Computed values

crystal & symmetry & case & theory & remark & V/N [Å3/atom] & measured \\
\hline
3R-WS2 & R3m & at 1.5 GPa & GFN1-xTB (tight binding) & - & 17 & WS2 (R3m) at ambient pressure: volume 17.74 Å³/atom (diffraction) \\
CoAuCu & P3m1 & - & EAM (force field) & - & 14 & - \\
MgIrAs$_{2}$ & R3m, #160 & - & DFT (LDA) & - & 23 & - \\
WMo & Pmmm & - & EAM (force field) & - & 16 & - \\
Li$_{3}$SeS$_{2}$ & P4/mmm, #123 & - & PET-OMat-S (machine-learned potential) & - & 16 & - \\
In2PAs & P-4m2 & +1.5% uniaxial strain along [001] & DFT-PBEsol & - & 27 & - \\
BaBi$_{2}$HfO$_{6}$ & R32, #155 & at a pressure of 6 GPa & MACE-MPA-0 (machine-learned potential) & - & 16 & - \\
TiSnS$_{4}$ & Imma, #74 & +0.75% isotropic strain within the (100) plane & DFT-PBE & - & 23 & - \\
SiGeC2 & P-6m2 & - & GFN1-xTB (tight binding) & doubtful: it relaxed to a cell whose proportions differ from the given one's by over 8% & 18 & - \\
Pd$_{5}$NiGe$_{3}$ & Amm2, #38 & -2.4% isotropic strain within the (001) plane & DFT-PBEsol & - & 14 & - \\
ZnSiO$_{3}$ & R32, #155 & - & SevenNet-0 (machine-learned potential) & - & 9 & ZnSiO3 (C2/c): volume 11.05 Å³/atom (diffraction) \\
Pb$_{2}$TiSnO$_{6}$ & I4/m, #87 & at a pressure of 8 GPa & PET-MAD-S 1.6 (machine-learned potential) & - & 12 & - \\
Hf$_{2}$Ti$_{3}$SiCN$_{3}$ & Imm2, #44 & at a pressure of 4.5 GPa & PET-OMAD-S (machine-learned potential) & - & 12 & - \\
ordered Sn$_{0.125}$Si$_{0.375}$Ge$_{0.5}$ & P$\bar{4}$m2, #115 & +0.8% axial strain in the [001] direction & DFT-r2SCAN & - & 23 & - \\
ordered InP$_{0.125}$As$_{0.875}$ & I$\bar{4}$2m, #121 & +0.75% isotropic strain within the (110) plane & GFN1-xTB (tight binding) & - & 28 & - \\
Pt$_{2}$NiCu$_{9}$ & P4/mmm, #123 & - & EAM (force field) & - & 12 & - \\
WCoAs & P4/nmm, #129 & - & PET-OMat-S (machine-learned potential) & - & 14 & - \\
B3 AlP & - & - & DFT-PBE & - & 21 & - \\
SiO$_{2}$ & C2, #5 & - & non-SCC DFTB (tight binding) & - & 16 & SiO2 (P3221): volume 12.57 Å³/atom (diffraction) \\
NbPtSe4 & P2/m & at 4 GPa & GFN1-xTB (tight binding) & - & 17 & - \\
HfSi3O8 & P2/m & - & r2SCAN+D3(BJ)-ATM & - & 9 & - \\
MnFePtPd & Pmmm & - & PET-OMat-S (machine-learned potential) & not the ground state & 14 & - \\
S & P3$_{1}$21, #152 & - & MS2 & - & 30 & S (Fddd): volume 25.76 Å³/atom (298 K, diffraction) \\
delta-MoN & P6$_{3}$mc, #186 & -1% isotropic strain within the (0001) plane & DFT-PBE & - & 10 & unstrained MoN (P63mc): volume 10.01 Å³/atom (diffraction) \\
15R-SiC & R3m, #160 & - & MEAM (force field) & - & 10 & SiC (P3m1): volume 10.35 Å³/atom (diffraction) \\
L10 FePd & - & at a pressure of 1.5 GPa & DFT-r2SCAN & - & 14 & - \\
RuCo$_{3}$NiSi$_{10}$ & Cm, #8 & at a pressure of 4 GPa & DFT-PBEsol & - & 13 & - \\
AuAgGa$_{4}$ & Pmn2$_{1}$, #31 & +1.6% isotropic strain within the (010) plane & PET-OMAD-S (machine-learned potential) & doubtful: it relaxed to a cell whose proportions differ from the given one's by over 8% & 18 & - \\
SC16 GaAs & - & at a pressure of 2 GPa & revPBE & - & 22 & GaAs (F-43m) at ambient pressure: volume 22.59 Å³/atom (diffraction) \\
MgAl$_{2}$SnO$_{6}$ & P$\bar{3}$m1, #164 & -2% isotropic strain within the (0001) plane & MACE-MPA-0+D3(BJ) (machine-learned potential) & - & 11 & - \\
TaSiC$_{2}$ & Pm, #6 & - & PET-MAD-S 1.6 (machine-learned potential) & - & 12 & - \\
ordered Mg$_{0.8}$Cd$_{0.2}$O & Immm, #71 & - & DFT-PBE & doubtful: the cell isn't fully relaxed & 11 & - \\